Simulation summary

formula	space group	observed	functional	result
Ru (10-12) TB + Ge + Si	-	-	DFT-PBE	ideal work of adhesion 4.65 J/m2; embrittling potency 0.832 eV per solute; segregation energy ΔE_seg for the least favourably bound solute atom -1.09 eV; eGB 0.737 angstrom
As2O3	R3m	As2O3 (P21/c): volume = 15.74 Å³/atom (diffraction)	DFT-r2SCAN	V/N 18.6 A^3/atom
LiSi2BO6	C2	-	DFT-r2SCAN	ε∞ (r2SCAN) 2.51
delafossite CuGaO2	R-3m	-	DFT-r2SCAN	ε∞ (r2SCAN) 5.49
NbN electrode on HfO2/SiO2 (1.8 nm/1 nm) with 1 cap-plane Sr, 3 oxygen-plane N and 2 of the second-plane sites unoccupied	-	-	DFT-PBEsol	ideal work of adhesion 5.99 J/m2
MgOs	P4/nmm	-	DFT-PBE	magnetization M 0.00 Bohr magnetons per atom
HfO2: monoclinic HfO2 with 2 N and 1 O added, structure 6a8109	-	-	PBEsol	ΔE vs. initial structure -0.50 eV
RbAlP2O6Cl2	P-3m1	-	DFT-r2SCAN	theoretical density 2.60 g cm⁻³; decomposition energy (negative if stable) 71 meV per atom; E_coh per atom 4.93 eV/atom